ordered AlP0.25As0.75 (Pm, No. 6) was studied in RPBE, where its V/N equals 23.3 Å^3/atom.
ordered CsGaTe1.5S0.5 (P1, No. 1) was studied in PET-OMat-S+D3(BJ) (machine-learned potential), where its aggregate shear-wave velocity VS equals 1.051 km/s and its θD from elastic constants equals 104.2 K.
A Sb substitutional on Te (site 4 of 4) in Mo3ReTe8 (Pmm2, No. 25) (3.12% Sb-doped) was studied in r2SCAN+rVV10, where its lattice constant a equals 3.543 angstrom, its lattice parameter b equals 14.04 angstrom, its c-axis lattice parameter equals 6.141 angstrom, its doped-site bond distance d_avg, averaged over the 3 nearest neighbours equals 2.758 angstrom and its change in average atomic volume equals -0.570 %.
Within HSE06+D3(BJ), the (11-20) surface of Ga2SiTe (P3m1) (8.3 Å film) is found to have a calculated minimum direct band gap of 1.515 eV.
Within HSE06 hybrid DFT, RuAl2(100) (I4/mmm, No. 139) (t_film = 9.5 Å) is found to have a work function Φ of 4.14 eV.
Within DFT (PBEsol), hexagonal close-packed La is found to have a V/N of 34.5 Å^3/atom. In the lab, La (Fm-3m) shows a volume of 37.30 Å³/atom (diffraction).
Within r2SCAN meta-GGA, a Ga substitutional on Al (site 1 of 2) in ordered In0.4Al0.6As (C2, No. 5) (1 out of 9) is found to have a calculated width of the largest electronic gap close to EF of 1.203 eV and a calculated ε(lowest unoccupied) − ε(highest occupied) of 1.203 eV.
ordered ZrGe0.5Si1.5N4 (Pm, No. 6) was studied in DFT (PBEsol), where its density equals 4.203 g/cc, its average distance from each atom to its closest neighbor equals 1.799 angstrom, its lattice constant a equals 8.001 angstrom, its lattice parameter b equals 3.083 angstrom, its c-axis lattice parameter equals 8.021 angstrom and its cell angle beta (conventional cell) equals 115.7 °.
A Na substitutional on K (8-fold site) in K3TaO8 (I-42m, No. 121) (1 out of 6) was studied in DFT-LDA, where its calculated width of the largest electronic gap close to EF equals 2.928 eV and its calculated ε(lowest unoccupied) − ε(highest occupied) equals 2.928 eV.
ordered GeS0.25Te0.5Se0.25 (Pm, No. 6) was studied in DFT-LDA (remark: doubtful: the gap is so narrow that the bands may be inverted), where its hole eff. mass (directional harmonic avg.) equals 0.384 mₑ.
Si2CGe(11-20) (P3m1, No. 156) (t_film = 5.2 Å) was studied in PBE+D3(BJ), where its density of electronic states g(E) within roughly 0.2 eV on either side of the Fermi level equals 0.481 states/eV per atom.
Within r2SCAN meta-GGA, the (11-20) surface of Al3PAs2 (P3m1) (9.9 Å film) is found to have an IP of 5.71 eV.